Computed values

When Be5Au (F-43m) is measured, a = 6.097 Å (diffraction). According to DFT (PBE), Be5Au in F-43m has an a of 6.113 Å. According to DFT (LDA), Ca substituting for K in KLaTi2O6 in P4/mmm (1 in 4) has an a of 3.851 Å, a c lattice constant of 7.729 Å, an average bond length at the dopant site (12 nearest neighbors) of 2.727 Å and a relative change in mean atomic volume of -0.271 %.